Formula; Symmetry; Functional; Result; measured
NpSnCl6; R-3; r²SCAN+rVV10; ΔHf -1.81 eV per atom; -
CoPO4; I-4; DFT-HSE06; "largest absolute integrated magnetization in any Co atomic sphere 2.99 Bohr magnetons; largest absolute integrated magnetization in any O atomic sphere 0.12 Bohr magnetons"; CoPO4 (Pnma): ordered moment = 3.1 μB (for Co, neutron powder diffraction)
ordered Mg₁.₅Zn₀.₅In; No. 72; DFT-r2SCAN; ΔHf -0.05 eV per atom; -
GaZn₂La₄; No. 166; DFT-r2SCAN; ΔHf -0.31 eV per atom; -
Cu3Fe(PO4)4; Pm; r²SCAN+U; electronic density of states at the Fermi level N(EF) 0.15 per eV per atom; -
CaAu2; P63/mmc; DFT-r2SCAN; "electron occupation of the 5d subshell per gold atom 9.8; band center ε_5d − EF of occupied Au states -4.49 eV"; -
ScGe₃Te₆; No. 11; r²SCAN+rVV10; theoretical Eg^SOC 0.00 eV; -
Ag₂CeK₂Se₄; No. 12; r²SCAN+rVV10; theoretical min. direct gap 0.43 eV; -